First-principles data

Task: estimate the r2SCAN result for Sb₂O₆Te [P2₁].
Answer: atomic volume 16.3 Å³ per atom

Q: What does r2SCAN give for Na2CaSiO4 [P213]?
A: The formation energy per atom is -2.67 eV/atom.

In experiments on VCa2N3 (C2/c), the volume is 14.09 Å³/atom (293 K, diffraction).
Q: What does r2SCAN+rVV10 give for VCa₂N₃ [C2/c]?
A: The atomic volume is 13.8 Å³ per atom.

Q: What does r2SCAN+rVV10 give for Tl₂RbBSe₃ [P2₁/c]?
A: The computed electronic band gap is 2.16 eV.

Q: What does r2SCAN+rVV10 give for NaKRb [Imma]?
A: The lowest zone-center optical phonon frequency is -12 cm-1 and the ω_max(Γ) without LO-TO splitting is 119 cm-1.

Task: estimate the r2SCAN+rVV10 result for BiLiCl₄ [I4₁/a].
Answer: formation energy per atom -1.51 eV/atom

Q: What does r2SCAN give for MoW₂TaB₄ [Pmm2]?
A: The rms group velocity of electrons at the Fermi energy is 6.78 10⁵ m/s.

Q: What does r2SCAN give for Tl₃CdTb₂ [P3m1] (remark: 4f moments left out)?
A: The magnetic moment per atom is 0.00 Bohr magnetons per atom.

Task: estimate the r2SCAN+rVV10 result for AlSbSe₃ [Cmc2₁].
Answer: formation energy per atom -0.61 eV/atom

Task: estimate the r2SCAN result for SnPd₃H [Pm3̄m].
Answer: formation energy per atom -0.37 eV/atom

Q: What does r2SCAN+rVV10 give for tetragonal BiOI [P4/nmm]?
A: The DOS effective mass of electrons m_de is 0.76 m_0, the smallest principal value of the conduction-band effective mass tensor is 0.21 m_0, the heaviest principal electron mass is 15.22 m_0, the energy separation to the next conduction band at the CBM is 0.63 eV, the valence-band DOS effective mass is 3.72 m_0 and the minimum eigenvalue of the hole effective-mass tensor is 0.51 m_0.

In the lab, VLiCs2O4 (orthorhombic Cmc21) shows a band gap of 3.7 eV (powder, UV-vis-NIR diffuse reflectance).
Q: What does r2SCAN+rVV10 give for VLiCs₂O₄ [Pmn2₁]?
A: The computed electronic band gap is 4.32 eV.

Q: What does HSE06 give for Ca₄NCl₅ [C2/m]?
A: The computed min. direct gap is 3.90 eV.

Experimentally, AlZr3 (Pm-3m) has a superconducting temperature of 0.73 K.
Task: estimate the anisotropic Eliashberg theory in PBEsol result for L12 AlZr₃.
Answer: T_c obtained by solving the anisotropic Eliashberg equations 0.4 K

Q: What does PET-OMat, anharmonic (SCPH), on a structure that the potential relaxed and DFT didn't give for K₂Dy₃O₁₀B₃ [Cm] (temperature: 300)?
A: The lowest static mode wavenumber in the superlattice at 300 K from SCPH using a machine-learned force field is 24 cm-1, the lowest cell-doubling ω_static (SCPH, 300 K, MLIP) is 24 cm-1, the static-limit frequency of the softest q = 0 optical phonon (if polar) at 300 K from SCPH with a machine-learned force field is 49 cm-1, the anharmonicity measure σ including zero-point motion at 300 K from SCPH with a machine-learned potential is 0.24, the vibrational free energy at 300 K from SCPH with a machine-learned potential is 48.5 meV per atom and the dynamical stabilization temperature (SCPH, machine-learned potential) is 0.0 K.

Q: What does r2SCAN give for Li2SiAs2 [Fdd2]?
A: The volumetric mass density is 3.27 g cm⁻³ and the E_coh is 3.21 eV/atom.